First-principles data

BaSr3Mg4Bi4S2 in Amm2, #38 by r2SCAN meta-GGA → formation enthalpy -1.1 eV atom⁻¹
TaNbMn in Imma, #74 by SevenNet-l3i5 (machine-learned potential) → modulus of rigidity (Hill average) 46.55 GPa, VRH Young's modulus 130.1 GPa, Poisson's ratio ν_H in the Hill approximation 0.397, speed of sound (longitudinal, polycrystalline) 4.912 km/s, transverse acoustic velocity v_T in polycrystalline form 2.027 km/s, Debye temperature derived from elastic moduli 270.6 K
Cr2MoVN4 in P-6m2, -2.25% biaxial strain in the (0001) plane by r2SCAN meta-GGA → average DOS within approximately ±0.2 eV of the Fermi level 0.445 states/eV per atom, strain energy E_s 20.75 meV/atom, avg. in-plane stress (+ = tension) -17.84 GPa
TiPt2CoGe2 in P-6m2, #187, at 6 GPa by DFT (PBEsol) → net magnetic moment μ 0.1 Bohr magnetons per atom
In2SeS in Cm by r2SCAN+D3(BJ) → orientationally averaged effective hole mass (harmonic average) 0.376 mₑ, modulus of rigidity (Hill average) 18.37 GPa, VRH Young's modulus 46.02 GPa, Poisson's ratio ν_H in the Hill approximation 0.252
C17H22B10 in P-1, #2, at 1.5 GPa by PET-OMAD-S+D3(BJ) (machine-learned potential) → V/N 8 Å^3/atom [experiment: C17H22B10 (P-1) at ambient pressure: volume = 9.63 Å³/atom (293 K, diffraction)]
Ba2LaSbO6 in P4/mmm, #123, same cell size and shape as Ba2TlSbO6 by r2SCAN meta-GGA → average nearest-neighbor distance ⟨d_NN⟩ 2.218 Å, average distance from the La site to its 4 nearest neighbors 2.099 Å
FePdNi in Amm2, #38 by DFT (PBEsol) → unit-cell edge length a 3.706 Å, unit cell dimension b 3.615 Å, c-axis length 10.97 Å, crystallographic density D_x 9.984 g/cm3, average nearest-neighbor distance ⟨d_NN⟩ 2.525 Å, shortest Pd–X distance (X any atom) 2.546 Å